Computed values

formula & space group & system & functional & remark & result & measured \\
\hline
C5H10N10O2 & P-1, no. 2 & at 2 GPa & HSE06+D3 & - & d_max from H to its first coordination shell 1.092 Å; volumetric strain -11.71 % & - \\
InAl2P2Bi & Imm2, no. 44 & - & DFT-LDA & - & theoretical Eg 0.00 eV & - \\
Nb8Re & I4/mmm & - & AM05 & - & D(E) averaged from about 0.2 eV below to about 0.2 eV above EF 1.158 states/eV per atom & - \\
Fe2Pd7 & Fmmm, no. 69 & spins alternating (010) planes & DFT (PBEsol) & - & D(E) averaged from about 0.4 eV below to about 0.4 eV above EF 0.958 states/eV per atom; maximum local spin moment 3.151 Bohr magnetons; total energy with respect to the ferromagnetically initialised solution 46.86 meV per Fe atom & - \\
Co2FeSi & Fm-3m, no. 225 & -1.5% uniaxial strain along [111] & DFT (PBEsol) & - & D(E) averaged from about 0.2 eV below to about 0.2 eV above EF 1.261 states/eV per atom; Fermi velocity averaged over the Fermi surface 2.047 10⁵ m/s; spin polarization near the Fermi level -70.92 %; maximum local spin moment 2.653 Bohr magnetons; magnetocrystalline anisotropy per atom (positive favours an easy axis over an easy plane) -0.016 meV/atom; K_MCA (> 0 for an easy axis) -0.238 MJ/m³ & unstrained Co2FeSi (L2_1 full Heusler, Fm-3m): ordered moment 2.6 μB (for Fe, 300 K, XMCD at L2) \\
Sr2Zn4Ga3Sn & P-4m2, no. 115 & - & PET-MAD-S 1.6 (machine-learned potential) & - & polycrystalline shear modulus in the Voigt-Reuss-Hill approximation 30.69 GPa; Young's modulus (Voigt–Reuss–Hill average) 77.48 GPa; elastic constant C11 95.52 GPa; elastic constant C12 21.09 GPa; elastic constant C13 41.30 GPa; elastic constant C33 92.83 GPa & - \\
GeH3Cl & Cmc2_1, no. 36 & - & rVV10 & - & theoretical minimum direct band gap 4.340 eV & - \\
ScCuGe & P6_3/mmc, no. 194 & - & DFT (PBEsol) & doubtful & D(E) averaged from about 0.2 eV below to about 0.2 eV above EF 0.430 states/eV per atom & - \\
Ti2WAl2 & C2/m, no. 12 & at 15 GPa & BEEF-vdW & - & D(E) averaged from about 0.2 eV below to about 0.2 eV above EF 0.672 states/eV per atom & - \\
Pb3SnSe2Te2 & P4/mmm, no. 123 & +1.5% uniaxial strain along [110] & PET-OMat-S (machine-learned potential) & - & V/N 32.6 Å^3/atom & - \\
pyrochlore Lu2Pt2O7 & - & - & HSE06 hybrid DFT & - & theoretical Eg 3.30 eV & - \\
ScMn2B6 & Immm & spins alternating (110) planes & r2SCAN meta-GGA & - & mass per unit volume 4.683 g/cm^3; mean nearest-neighbor separation 1.884 Å & - \\